Simulation summary

* trigonal TaSiC2 in No. 156, (0001) in-plane biaxial strain of -1.2%: PET-OMat-S (machine-learned potential) cell volume per atom 12.2 Å³ per atom
* hexagonal diamond Si: PET-MAD-S 1.6 (machine-learned potential) cell volume per atom 20.2 Å³ per atom [experiment: Si (Fd-3m): volume = 20.02 Å³/atom (298 K, diffraction)]
* rhombohedral HfSiC2 in No. 160: AM05 cell volume per atom 12.9 Å³ per atom
* Na4Br3Cl in Pm-3m, at 1 GPa: BLYP cell volume per atom 26.5 Å³ per atom